Experiment gives PbSnO3 (Fd-3m) a band gap of 2.8 eV (powder, UV-vis diffuse reflectance). Calculations on cubic perovskite lead metastannate with HSE06 yield a calculated bandgap energy of 3.11 eV.